With AM05+U, we obtain for ScGd₃O in Pm3̄m (at 6 GPa) (remark: not the ground state) an atomic volume of 21.4 Å3/atom.
Calculations on TiSnS3Se in Pm with r2SCAN+D3(BJ) yield an atomic volume of 22.1 Å3/atom.
With PET-OMAD-S (machine-learned potential), we obtain for NaCl-type SrS (+1.6% uniaxial strain along [111]) an atomic volume of 26.8 Å3/atom. Measurements on unstrained SrS (Fm-3m) find a volume of 27.27 Å³/atom (diffraction).
With PBEsol, we obtain for rutile TiO2 in P42/mnm (at 2.5 GPa) an atomic volume of 10.2 Å3/atom. Experimentally, TiO2 (P42/mnm) at ambient pressure has a volume of 10.39 Å³/atom (300 K, diffraction).
With PET-OMAD-S (machine-learned potential), we obtain for AlCdAsTe in R3m an atomic volume of 27.9 Å3/atom.
Calculations on NiAgSn in I4/mmm with PBEsol yield an atomic volume of 17.0 Å3/atom.
With r2SCAN+D3(BJ), we obtain for AlCuCOCl₄ in P1̄ (+1% uniaxial strain along [100]) an atomic volume of 23.0 Å3/atom. Experiment gives unstrained AlCuCOCl4 (P-1) a volume of 24.41 Å³/atom (298 K, diffraction).
With rSCAN, we obtain for NbSi in P2₁3 an atomic volume of 16.0 Å3/atom.